DFT results

| formula | space group | case | theory | remark | result | lab value |
|---|---|---|---|---|---|---|
| rhombohedral Bi2Te2S | #160 | isolated sheet, 2 layers thick | HSE06@PBE | - | calculated energy band gap 0.94 eV | bulk Bi2Te2S (R-3m): band gap = 0.22 eV (polycrystal, from the Seebeck coefficient against temperature) |
| PbSi9 | R3m | (11-20) surface, 4.0 Å film | DFT (PBE) | - | total DOS at the Fermi energy 0.239 states/eV per atom | - |
| rhombohedral MnBi2Te4 | #166 | isolated sheet, 2 layers thick | PBE+D3(BJ) | not the ground state | ionisation energy 4.54 eV | - |
| BiSb | R3m | (11-20) surface, 4.4 Å film | DFT-LDA | - | surface energy γ 0.38 J/m2 | - |
| rhombohedral ordered In0.2Ga0.8P | #160 | - | DFT-LDA | - | hole effective mass (harmonic mean over directions) 0.244 m_0 | - |
| rhombohedral BAlSb2 | #160 | - | WC | - | density of states within about 0.4 eV of the Fermi energy 0.072 states/eV per atom | - |
| triclinic Al4B4AsP5Sb2 | #1 | - | SevenNet-0 (machine-learned potential) | - | Voigt–Reuss–Hill shear modulus 31.92 GPa; Young's modulus E in the Hill approximation 85.45 GPa; highest phonon frequency at q = 0 for the cell used in the calculation 604.6 1/cm; excess enthalpy over a mechanical mixture of Cm Al2B2As3Sb and Cm Al2B2P3Sb 0.609 meV atom⁻¹ | - |
| Cd2P3Cl | C2/c | - | DFT (PBEsol) | - | highest phonon frequency at q = 0 for the cell used in the calculation 466.8 1/cm | - |
| monoclinic MoReS4 | #9 | isolated sheet, layer number N = 1 | r2SCAN+D3(BJ) | - | cleavage energy Ecl 0.46 J/m2 | - |
| trigonal In2Ga3AlP6 | #156 | - | HSE06+D4 | - | calculated widest DOS gap near the Fermi level EF 1.525 eV; calculated HOMO-LUMO gap 1.525 eV | - |
| monoclinic As2Se3 (arsenic selenide) | #12 | isolated sheet, 2 layers thick | PET-OMAD-S+D3(BJ) (machine-learned potential) | - | cleavage energy Ecl 0.84 J/m2 | - |
| tetragonal Hf3CN2(110) surface | #139 | film thickness 11.4 Å | r2SCAN meta-GGA | - | density of states within about 0.2 eV of the Fermi energy 0.231 states/eV per atom | - |